PBE run on Ge2ZrTiO8 (P2) finished: mean distance from Ge to its 6 nearest neighbours = 1.939 Å
PBEsol run on CuNi2Ru2 (001) (C2/m), 5.4 Å thick film finished: density of states within about 0.2 eV of the Fermi level = 2.217 states/eV per atom
MACE-MPA-0 (machine-learned potential) run on ditantalum pentoxide (Pmmn) (remark: doubtful) finished: volume = 14 Å³ per atom [observed: Ta2O5 (Pmmm): volume = 12.73 Å³/atom (diffraction)]
PBE run on IrPtO4 (P-3m1), neutral O vacancy (next to 3 Ir), 24-atom cell finished: density of states within about 0.4 eV of the Fermi level = 0.340 states/eV per atom